ordered BeS₀.₅Te₀.₅ (I4̄2d), +3.6% biaxial strain in (001), no Poisson relaxation by DD-RSH-CAM -> computed energy gap 3.23 eV
C3 Si1 Ti1 V1 (P3m1), +3.6% [112̄0]/[11̄00] shear strain by HSE06 -> computed energy gap 0.00 eV
Cu2 Mg1 Pt1 (P4/mmm) by PBEsol+SOC -> computed energy gap 0.00 eV
As2 Ga4 P1 Sb1 (I4̄) by PBEsol -> computed energy gap 0.39 eV
orthorhombic LaGaO3 (Pnma) by DD-PBE0 -> computed energy gap 5.90 eV; vs measured: band gap 4.4 eV
C6 Hf1 Ti5 (P3̄m1) by HSE06 -> computed energy gap 0.00 eV
Ag2 S2 Sr1 (I4₁/amd) by WC -> computed energy gap 2.04 eV
C1 N1 Si1 Zr1 (R3m), lattice fixed to that of AlZrCN by r²SCAN+rVV10 -> computed energy gap 0.00 eV
Ba2 Cu3 O5 (Cmmm) by HISS+SOC -> computed energy gap 0.00 eV
c-BP by HSE06 -> computed energy gap 1.98 eV; vs measured: band gap 2.0 eV (300 K)
Ni1 O2 (P6₃mc) by HSE06+D3 -> computed energy gap 2.66 eV
Cl6 Li1 Rb1 Sn1 (P312), 2 GPa by HISS -> computed energy gap 5.15 eV
Al1 In2 P3 (P3m1) by WC -> computed energy gap 1.07 eV
Pb3 Se4 Sn1 (P4/mmm) by HISS -> computed energy gap 0.31 eV
Ga2PBi (P3m1) by HSE06 -> computed energy gap 0.00 eV
N6 Sc1 Y5 (C2/m) by HSE06 -> computed energy gap 1.08 eV
As2 Ga4 Ge1 Se1 (I4̄2m) by RS-DDH -> computed energy gap 0.93 eV
C1 Si6 Sn1 (Pmm2) by HSE06 -> computed energy gap 0.00 eV
Hf3 O8 Sn1 (C2/m) by DD-RSH-CAM+SOC -> computed energy gap 5.91 eV
Cd1 Cu2 Hf1 Se2 Te2 (Fmm2), (001) biaxial strain, ε = +1% by HISS -> computed energy gap 1.93 eV
Br6 Mo1 (P3̄1m), 1.5 GPa by HSE06+D3(BJ) -> computed energy gap 0.56 eV
Ta2 Ti1 W1 (Immm) by HSE06 -> computed energy gap 0.00 eV
Nb1 P1 Ru1 (F4̄3m) by HSE06 -> computed energy gap 0.97 eV
ordered Zn₀.₅Cd₀.₅Se (P4̄m2) by MN15-L -> computed energy gap 1.48 eV; vs measured: Zn0.5Cd0.5Se (alloy, F-43m): band gap 2.1 eV (experimental value quoted from Adachi's 2009 compilation)